Calculated properties

In experiments on PbSe (Fm-3m), the shear modulus is 25.9 GPa (clausthalite), the Young's modulus is 65.2 GPa (300 K, from measured sound speeds, ultrasonic pulse-echo), the C11 is 123.7 GPa (300 K), the C12 is 19.3 GPa (300 K), the C44 is 15.53 GPa (cubic, single crystal, 298 K) and the Poisson's ratio is 0.29 (300 K, from measured sound speeds, ultrasonic pulse-echo). rock salt lead selenide was studied in CHGNet 0.3.0 (machine-learned potential), where its isotropic shear modulus μ (Hill approximation) equals 4.21 GPa, its Hill-averaged Young's modulus equals 12.13 GPa, its elastic tensor component C11 equals 41.32 GPa, its elastic tensor component C12 equals 30.90 GPa, its elastic tensor component C44 equals 3.65 GPa and its isotropic Poisson ratio (VRH) equals 0.441.
Co3Pt2Cu3 [P-4m2, No. 115] (uniaxial [001] strain of +0.75%) was studied in DFT-PBEsol, where its total magnetic moment per atom equals 0.75 Bohr magnetons per atom.
TiCoNiAl [P4mm] was studied in DFT-PBE, where its total magnetic moment per atom equals 0.20 Bohr magnetons per atom.
Within HSE06@PBE, a 2D sheet of HfSSe (in-plane strain: +2.4%, biaxial) is found to have a theoretical band gap Eg of 1.92 eV.